Computed values

When Y2CF2 (space group P-3m1) is calculated with DFT-r2SCAN, the shear modulus is 75 GPa and the Young's modulus is 187 GPa.

We ran r²SCAN+rVV10 on HgTe (space group Pnnm) and found that its shear modulus is 11 GPa and its Young's modulus is 30 GPa. In the lab, HgTe (F-43m) shows a shear modulus of 14.7 GPa and a Young's modulus of 39.4 GPa (290 K, Hill average from single-crystal stiffnesses).

We ran DFT-r2SCAN on paramontroseite VO2 (space group Pnma) and found that its shear modulus is 59 GPa and its Young's modulus is 145 GPa.

We ran r²SCAN+U on Ag12Mo4O17 (space group P2/m) and found that its shear modulus is 13 GPa and its Young's modulus is 38 GPa.

We ran r²SCAN+rVV10 on Cd2SbN3 (space group Cmc21) and found that its shear modulus is 42 GPa and its Young's modulus is 112 GPa.

We ran DFT-r2SCAN on B5CN4 (space group Pmma) and found that its shear modulus is 375 GPa and its Young's modulus is 841 GPa.

When ScHf2N (space group R3m) is calculated with DFT-r2SCAN, the shear modulus is 86 GPa and the Young's modulus is 212 GPa.

We ran r²SCAN+rVV10 on Pb3Zr2TiO12 (space group P2/c) and found that its shear modulus is 61 GPa and its Young's modulus is 160 GPa.

When LiTi2V3O12 (space group Cmcm) is calculated with DFT-PBEsol, the shear modulus is 31 GPa and the Young's modulus is 73 GPa.

We ran DFT-r2SCAN on Y2O2Te (space group I4/mmm) and found that its shear modulus is 42 GPa and its Young's modulus is 109 GPa.

We ran DFT-r2SCAN on Ti2Ge2N (space group P63/mmc) and found that its shear modulus is 77 GPa and its Young's modulus is 197 GPa.

We ran DFT-r2SCAN on TlAsTeO6 (space group P-31c) and found that its shear modulus is 31 GPa and its Young's modulus is 80 GPa.